Calculated properties

formula  space group  system  lab value  functional  remark  result
orthorhombic GaW2Ta  Ama2, no. 40  -  -  SevenNet-0 (machine-learned potential)  -  lowest zone-center optical phonon frequency (negative if imaginary) 54.56 cm^-1
UBi2O6  P-3m1  +3% biaxial strain in the (0001) plane  -  PBEsol  -  total (electronic + ionic) dielectric constant 45.5
KLiTlSb  R3m  -  -  PBEsol  -  elastic constant C33 19.75 GPa; elastic constant C44 7.38 GPa; Poisson's ratio νH in the Hill approximation 0.282; aggregate compressional wave velocity VP 2.462 km s⁻¹; transverse sound velocity vt of the polycrystalline aggregate 1.357 km s⁻¹; θD from elastic constants 142.7 K
monoclinic C5FeO5  C2/c, no. 15  pressure: 0.5 GPa  C5FeO5 (C2/c) at ambient pressure: volume = 16.01 Å³/atom (diffraction)  PET-OMat-S+D3(BJ) (machine-learned potential)  -  atomic volume 14.9 Å^3/atom
rhombohedral GaAl  R-3m, no. 166  -1.5% (0001) biaxial strain, out-of-plane dimension fixed  -  LAK  -  computed band-gap energy 0.00 eV
beta-cristobalite silicon(IV) oxide  I-42d, no. 122  -2.4% equibiaxial strain in (100)  unstrained SiO2 (P3121): volume = 12.58 Å³/atom (diffraction)  HSE06  -  atomic volume 14.7 Å^3/atom
VW4S6Se4  P3m1  -  -  LDA  -  computed band-gap energy 0.00 eV
TaCo  Pm-3m  -2% biaxial strain in the (001) plane  -  SOGGA  not the ground state  atomic volume 13.9 Å^3/atom
β-plumbous oxide  Pbcm, no. 57  -  refractive index = 2.61 (mineral optics)  r2SCAN+rVV10  -  threshold energy for strong absorption (10 per micrometer) 2.990 eV; 589 nm reflectivity 22.40 %; n(589 nm) 2.797; optical constant k at λ = 589 nm 0.000; n(193 nm) 1.951; optical constant k at λ = 193 nm 1.544
monoclinic C4S6  P21/c, no. 14  pressure: 3 GPa  -  PET-OMAD-S+D3(BJ) (machine-learned potential)  -  atomic volume 14.7 Å^3/atom
hexagonal Lu3O  P63/mcm, no. 193  -1.6% equibiaxial strain in (10-10)  -  r2SCAN  -  computed band-gap energy 0.00 eV
Sc3ZrIn2C2  P-3m1  -  -  MS-PBEl  -  density of states N(E) averaged over approximately EF ± 0.4 eV 0.499 states/eV per atom
trigonal Nb3TiCN3  P3m1, no. 156  +1.6% (0001) biaxial strain, out-of-plane dimension fixed  -  PET-OMAD-S (machine-learned potential)  -  E_strained − E_unstrained 8.893 meV per atom; direction-averaged in-plane stress σip (positive for tension) 8.241 GPa
Sn3Zr2SSe9  P3m1  -1.5% uniaxial strain along [11-20]  -  PET-MAD-S 1.6+D3(BJ) (machine-learned potential)  -  atomic volume 25.5 Å^3/atom
MgY2Ni9  R3m  +1.5% biaxial strain in the (10-10) plane  -  PBEsol  -  computed band-gap energy 0.00 eV
orthorhombic Mg3Cu2Mn3  Immm, no. 71  -  -  PET-OMat-S (machine-learned potential)  -  lowest zone-center optical phonon frequency (negative if imaginary) 98.91 cm^-1
cubic cesium silicofluoride  Fm-3m, no. 225  -  highest zone-centre phonon = 723 cm⁻¹ (powder, infrared absorption in Nujol mull)  r2SCAN  without LO-TO splitting  top zone-centre optical mode 719 cm^-1
trigonal Al10WMo  P312, no. 149  -  -  PET-OMat-S (machine-learned potential)  -  K0 143 GPa
orthorhombic Pt4TiZr2Si4  Immm, no. 71  under uniaxial strain of -2.4% in the [010] direction  -  r2SCAN  -  density of states N(E) averaged over approximately EF ± 0.4 eV 0.329 states/eV per atom; E_strained − E_unstrained 7.342 meV per atom; uniaxial stress σ (positive in tension) -6.100 GPa
monoclinic C2H6O6  P21/c, no. 14  pressure: 3 GPa  -  PET-MAD-S 1.6+D3(BJ) (machine-learned potential)  -  lowest zone-center optical phonon frequency (negative if imaginary) 65.20 cm^-1
D022 TaPd3  I4/mmm  +1% biaxial strain in the (110) plane, other dimensions held  -  r2SCAN  -  density of states N(E) averaged over approximately EF ± 0.2 eV 0.348 states/eV per atom; average Fermi velocity 5.481 10⁵ m/s; E_strained − E_unstrained 4.998 meV per atom; direction-averaged in-plane stress σip (positive for tension) 5.080 GPa
orthorhombic Ni2Sr3O5  Immm, no. 71  -  -  r2SCAN  -  atomic volume 13.6 Å^3/atom
orthorhombic Zr2PbBaO6  Amm2, no. 38  -  -  SCAN  doubtful  electron effective mass m* 0.68 m_e
hexagonal ReMoTe4  P-6m2, no. 187  -  -  LDA (VWN)  -  density of states N(E) averaged over approximately EF ± 0.2 eV 0.582 states/eV per atom